compound & symmetry & theory & a-axis length [Å] & b-axis lattice constant [Å] & lattice parameter c [Å] & ρ_calc [g/cm3] & avg. NN distance r_NN [Å] & minimum pair distance r_min around Co sites [Å] & experiment \\
\hline
orthorhombic cobalt ditelluride & Pnnm & rev-vdW-DF2 & 5.327 & 6.273 & 3.892 & 8.022 & 2.568 & 2.568 & a = 5.318, b = 6.319 Å (orthorhombic marcasite, single crystal, 293 K, Pnnm setting, single-crystal X-ray diffraction, on the paper's own axes), density 8 g/cm³ (marcasite, from X-ray cell) \\